Simulation summary

Calculations on TlSbO2 [C2/m] with r2SCAN+rVV10 yield an energy of formation of -1.21 eV/atom.
Calculations on CaSnO3 (calcium stannate) [R-3, rhombohedral] with r2SCAN+rVV10, averaged at 300 K yield a mean hole mass of 3.46 mₑ.
With DFT-r2SCAN, we obtain for GaAl2RhO6 [R-3] a density of 5.75 g/cm³ and a cohesive energy of 5.61 eV/atom.
Calculations on LuOI (lutetium oxyiodide) [P4/nmm, tetragonal] with HSE06+D3 yield a net moment of 0.00 μB/atom.
With r2SCAN+rVV10, we obtain for AgPaTe3 [Cmcm, orthorhombic] a density of 8.23 g/cm³, a cohesive energy of 4.19 eV/atom and a states at Fermi level of 0.204 per eV per atom.
With r2SCAN+rVV10, we obtain for a neutral Br vacancy in HfSnBr6 [R-3] a change of the net moment by a vacancy of 0.00 μB.
Calculations on AsNiRh [P4/nmm, tetragonal] with DFT-r2SCAN yield a net moment of 0.00 μB/atom.
Calculations on a (01-11) slab of Lu2O2S (lutetium oxysulfide) [P-3m1, trigonal] with DFT-r2SCAN yield an ionization energy of 5.49 eV.
Calculations on LuMn2Si2(001) surface [I4/mmm, tetragonal] with DFT-r2SCAN yield an adsorption energy of whole NH3 in r2SCAN of -0.97 eV.
With DFT-r2SCAN, we obtain for Na2PdAs2 [Cmcm] a volume of 22.8 Å³/atom.
Calculations on a crystal of SnS grown at anion share 1 and a temperature of 500 °C, with thallium doping of 10^19 per cm³ with HSE (33% exact exchange) defect energies in mass action yield a log10 of the holes per cm³ of 19.25, a log10 of the compensating charge per cm³ of 14.68, a log10 of the solubility per cm³ of 19.71 and a supersaturation of -0.193 eV.
With r2SCAN+rVV10, we obtain for antiperovskite CNi3Zn a density of 8.17 g/cm³, a cohesive energy of 4.87 eV/atom and a states at Fermi level of 0.89 per eV per atom.
Calculations on AuNbS2 [P-6m2, hexagonal] with DFT-PBE yield a density of 7.75 g/cm³, an energy above competing phases of -35 meV/atom, a cohesive energy of 4.87 eV/atom and a states at Fermi level of 0.10 per eV per atom.
With the study of a defect (r2SCAN, against HSE06's band edges), we obtain for interstitial H in SrMg2N2 [P-3m1] a defect's formation energy in mid-gap, under the growth that favours it of 0.79 eV.
With GW (G₀W₀@r2SCAN), we obtain for Th2COF2 [P2/m] (start: r²SCAN) a calculated band gap of 2.67 eV.
With VASP (PBE) and PyCCE, we obtain for the diamond NV⁻ colour centre with germanium in the cap position, strain components of +1%, +1% and 0% and an isotope fraction of 0.57% C-13 a contact coupling a of ¹³C at C1 of 96.6 MHz, a nuclear memories per centre of 0.167, a Ramsey time T2* of 4.08 µs and a Hahn-echo time T2 of 1.73 ms.
With DFT-r2SCAN, we obtain for CaNiSi2 [Cmcm] an energy of formation of -0.61 eV/atom.
With r2SCAN+rVV10, we obtain for LiGaI2 [P21/m] an energy of formation of -0.82 eV/atom.
Calculations on BeIr [Pm-3m, cubic] with DFT-r2SCAN yield a volume of 10.8 Å³/atom.
With DFT-HSE06, we obtain for scheelite-type sodium pertechnetate [I4_1/a, tetragonal] a calculated least direct gap of 4.21 eV.
Calculations on C15 W2Zr with DFT-r2SCAN yield a density of 13.71 g/cm³, an energy above competing phases of -135 meV/atom, a cohesive energy of 7.34 eV/atom and a states at Fermi level of 0.39 per eV per atom. In the lab, W2Zr (Fd-3m) shows a density of 14.31 g/cm³ (Cu2Mg type).
Calculations on GeS (germanium monosulfide) [Cmc2_1, orthorhombic] with r2SCAN+D4 yield a net moment of 0.00 μB/atom.
With DFT-r2SCAN, we obtain for AuI4O12Rb [C2, monoclinic] a volume of 16.7 Å³/atom. Measurements on it find a volume of 16.34 Å³/atom (293 K, diffraction).
With DFT-r2SCAN, we obtain for Cu3As (tricopper arsenide) [P6_3/mmc, hexagonal] an energy of formation of 0.10 eV/atom. Measurements on Cu3As (phase not stated) find a formation enthalpy of -2.8 kcal/mol (298 K).